{"compound": "cubic Cs2KTbF6", "space_group": "Fm-3m", "method": "GGA-PBE", "average volume per atom [A^3/atom]": 22}
{"compound": "monoclinic Sr2ScOsO6", "space_group": "P21/c", "method": "r2SCAN+rVV10", "largest site-resolved magnetic moment [μ_B]": 1.31, "magnetization [T]": 0.00, "energy of the lowest non-ferromagnetic order relative to the ferromagnetic state [meV per magnetic atom]": -83, "observed": "ordered moment 1.6 μB (powder, for Os, neutron diffraction)"}
{"compound": "hexagonal LiReN2", "space_group": "P63/mmc", "method": "r2SCAN meta-GGA", "average volume per atom [A^3/atom]": 9}
{"compound": "orthorhombic HgBrF", "space_group": "Pnma", "method": "HSE06 hybrid DFT", "calculated Eg [eV]": 3.2}
{"compound": "orthorhombic MoTcS2Br2", "space_group": "Imm2", "method": "r2SCAN meta-GGA", "density [g/cm3]": 5.47, "decomposition energy ΔEd (compound minus competing phases) [meV/atom]": 74, "energy of cohesion [eV/atom]": 4.17}
{"compound": "hexagonal Ba3PtSe5", "space_group": "P63/mcm", "method": "HSE06 hybrid DFT", "calculated Eg [eV]": 0.4}
{"compound": "trigonal BeSbF5", "space_group": "P-3m1", "method": "r2SCAN+rVV10", "magnetic moment [μB/atom]": 0.0}
{"compound": "rhombohedral ZrTi4N5", "space_group": "R-3m", "method": "GGA-PBE", "average volume per atom [A^3/atom]": 10}
{"compound": "cubic Sc4Pt7Ga6", "space_group": "Im-3m", "method": "GGA-PBEsol", "PBEsol orientation-averaged coefficient of linear thermal expansion α at 300 K in the full quasiharmonic approximation [10⁻⁶/K]": 10.9, "proportion of the expansion from γ > 0 modes offset by γ < 0 modes at 300 K in PBEsol [%]": 0.0}
{"compound": "AgCmO2", "space_group": "R-3m", "method": "r2SCAN meta-GGA", "E_f [eV/atom]": -2.2}
{"compound": "HClO", "space_group": "P41", "method": "r2SCAN+D4", "magnetic moment [μB/atom]": 0.0}
{"compound": "cubic Rb2AuRhCl6", "space_group": "Fm-3m", "method": "HSE06 hybrid DFT", "calculated Eg [eV]": 1.0}
{"compound": "monoclinic ZrICl", "space_group": "C2/m", "method": "an optimally tuned hybrid (PBE-based)", "tuned short-range Fock exchange fraction α [%]": 7.1, "spatial spread of the Wannier orbital on which the hybrid functional is tuned [Å²]": 7.27}
{"compound": "Zn2GaAsTe2", "space_group": "Pmn21", "method": "r2SCAN+rVV10", "density [g/cm3]": 5.63, "decomposition energy ΔEd (compound minus competing phases) [meV/atom]": 31, "energy of cohesion [eV/atom]": 2.88}
{"compound": "Cs2KCuF6 double perovskite", "method": "r2SCAN+rVV10", "largest site-resolved magnetic moment [μ_B]": 1.22, "magnetization [T]": 0.00, "energy of the lowest non-ferromagnetic order relative to the ferromagnetic state [meV per magnetic atom]": -1}
{"compound": "In2WO4", "space_group": "C2/c", "method": "GGA-PBE", "E_f [eV/atom]": -1.6}